{"compound": "As", "space_group": "Cmce", "method": "PBE+D3(BJ)", "unit-cell edge length a [angstrom]": 3.744, "b [angstrom]": 10.82, "unit-cell parameter c [angstrom]": 4.292, "volumetric mass density [g/cc]": 5.724, "nearest-neighbor distance averaged over all atoms [angstrom]": 2.484, "minimum distance from As to any other atom [angstrom]": 2.484, "lab value": "a = 3.63, b = 10.96, c = 4.45 Å (diffraction, on the paper's own axes), density = 5.577 g/cm³ (arsenolamprite, calculated from X-ray cell)"}
{"compound": "Sn₂CGe", "space_group": "P6₃mc", "system": "biaxially strained by +1% in the (0001) plane", "method": "LDA", "volume per atom [A^3/atom]": 21.1}
{"compound": "AlB5As6", "space_group": "Amm2", "method": "GFN1-xTB (tight binding)", "theoretical bandgap [eV]": 0.00}
{"compound": "MgSnS3", "space_group": "P1", "method": "GW (G0W0 from PBE)", "theoretical bandgap [eV]": 1.70}